Formula, Symmetry, Case, Method, Remark, Result, experiment
SnCs2Br5Cl, I4mm, -, PBEsol, -, E_form -1.44 eV/atom, -
alpha-tin, -, at a pressure of 4 GPa, AM05, -, N(E) within ~0.2 eV of EF 0.034 states/eV per atom, -
ordered Mg0.5Cd0.5Te, P-4m2, -, HSE06@PBE, -, calculated energy band gap 2.28 eV, -
Ca4S3O, Pm-3m, -, PBEsol, doubtful: the cell and its end members may not have kept one structure, "energy of mixing ΔE_mix (reference states: CaO and CaS, both in space group Fm-3m) 178.3 meV per atom", -
ordered Sc0.5In0.5N, P-4m2, -, PBE, -, E_form -0.75 eV/atom, -
CSi3, P3m1, -, PBEsol, without LO-TO splitting, maximum zone-center phonon frequency (no LO-TO splitting) 766 cm-1, -
B1 magnesium sulfide, -, uniaxially strained by +2% along [001], SevenNet-0 (machine-learned potential), -, atomic volume 17.9 Å³/atom, unstrained MgS (Fm-3m): volume 17.61 Å³/atom (diffraction)
NaNCO, R3m, (0001) plane strained biaxially by +0.5%, LDA, -, average electron effective mass 0.64 m_e, -
Ge2Si, I41/amd, +2% biaxial strain in the (001) plane, optB86b-vdW, -, calculated energy band gap 0.27 eV, -
calcium cyanamide, R-3m, (0001) plane strained biaxially by +1.5%, PBEsol, -, ε⊥ (normal to the (0001) plane) -0.798 %, -
MgCu2-type Rh2Ba, -, -, PBEsol, -, N(E) within ~0.2 eV of EF 1.286 states/eV per atom; spin polarisation of the electronic states near the Fermi level -3.59 %; maximum spin magnetic moment on a single atom 0.046 μ_B, -
CuIr2W, P4/mmm, -, r2SCAN, -, elastic stiffness constant C13 224.0 GPa; elastic stiffness constant C33 357.1 GPa; elastic stiffness constant C44 170.2 GPa; direction-averaged Drude plasma frequency 7.363 eV; ωp (basal plane) 7.896 eV; intraband plasma energy for polarisation parallel to the c axis 6.159 eV, -
IrCu2Nb, P4/mmm, -, r2SCAN, -, E_form -0.05 eV/atom, -
rhombohedral aluminum carbide, R-3m, (0001) plane strained biaxially by -0.5%, PBEsol, without LO-TO splitting, maximum zone-center phonon frequency (no LO-TO splitting) 859 cm-1, "Al4C3 (R-3m): highest zone-centre phonon 864 cm⁻¹ (the highest of six Raman-active modes, at room temperature, by Raman spectroscopy, on a powder)"
zinc-blende Si0.5Ge0.5, -, (001) plane strained biaxially by -2.4%, LDA, -, wavenumber of the lowest-lying optical phonon at the Brillouin zone centre (negative if imaginary) 427.9 cm-1, -
CdZn2SeTe2, I-4m2, -, Stillinger-Weber (force field), -, atomic volume 28.1 Å³/atom, -
yttrium diboride, P6/mmm, lattice fixed to that of ScB2, PET-OMAD-S (machine-learned potential), without LO-TO splitting, maximum zone-center phonon frequency (no LO-TO splitting) 804 cm-1, -
rhombohedral Sb, R-3m, "+2% biaxial strain in the (10-10) plane, other dimensions held", PET-OMAD-S (machine-learned potential), -, strain energy per atom 6.536 meV per atom; mean biaxial stress (tension positive) 1.699 GPa, -
CsCl-type AuMg, -, -, PET-OMAD-S (machine-learned potential), -, longitudinal sound speed in the polycrystalline material 3.464 km s⁻¹; transverse wave speed cT in a polycrystalline solid 1.726 km s⁻¹; ΘD (elastic) 223.2 K, -
calcium nitride chloride, R-3m, -, PET-OMAD-S (machine-learned potential), -, atomic volume 18.4 Å³/atom, -
NaMgAs, P4/nmm, -, LAK, -, atomic volume 22.7 Å³/atom, volume 23.26 Å³/atom (diffraction)
titanium hydride, P4_2/mnm, -, r2SCAN, -, E_form -0.33 eV/atom, TiH2 (γ): formation enthalpy -144.4 kJ/mol
boron nitride, P-6m2, (0001) plane strained biaxially by -1.5%, r2SCAN, -, average electron effective mass 0.75 m_e, -
ordered Cd0.5Zn0.5S, P3m1, -, PBEsol, -, ΘD (elastic) 267.8 K, -